Calculated properties

## rutile SnO2 (space group P42/mnm), at 8 GPa
MACE-MPA-0+D3(BJ) (machine-learned potential) results
volume: 11.9 Å³/atom
experiment: SnO2 (P42/mnm) at ambient pressure: volume 11.97 Å³/atom (diffraction)

## Hf2NbVSi4 (space group Pmmm, No. 47), constrained to the Ti2NbVSi4 lattice
DFT-PBE results
mean distance to the nearest neighbour: 2.559 Å
mean distance from the Hf site to its 12 nearest neighbours: 2.762 Å